First-principles data

LAK run on Y2Si3N4O3 (P-421m), (100) surface, 11.5 Å film finished: ionisation energy = 4.72 eV
LDA run on ordered Ta0.5Nb0.5Co3 (Fm-3m, cubic) finished: near-Fermi-level density of states (DOS, window half-width ≈ 0.4 eV) = 1.095 states/eV per atom
LDA run on CuPt-ordered In0.5Ga0.5Sb (R3m, rhombohedral), (11-20) surface plane, 11.2 Å film finished: ionisation energy = 4.67 eV
HSE06@PBE run on ordered Ge0.2Si0.8 (C2/m, monoclinic), (100) surface plane, 5.6 Å film, hydrogen-capped finished: conduction band minimum below the vacuum level = 3.00 eV
HSE06 run on ordered InP0.5Sb0.5 (Cm, monoclinic) (remark: doubtful: the step to a band edge, which was taken from another method's bands, may not hold here) finished: calculated E_g = 0.00 eV
PBE run on ZrNbC2 (P4/mmm) finished: near-Fermi-level density of states (DOS, window half-width ≈ 0.4 eV) = 0.304 states/eV per atom
r²SCAN+D4 run on MgSb2O6 (P42/mnm), (100) surface, 4.7 Å film (remark: doubtful: it includes the strain energy of another functional's geometry) finished: surface energy = 1.68 J m⁻²
PBE run on rock-salt tantalum monocarbide (Fm-3m, cubic) finished: mean atomic volume = 11.2 Å³ per atom; vs observed: volume 11.04 Å³/atom (diffraction)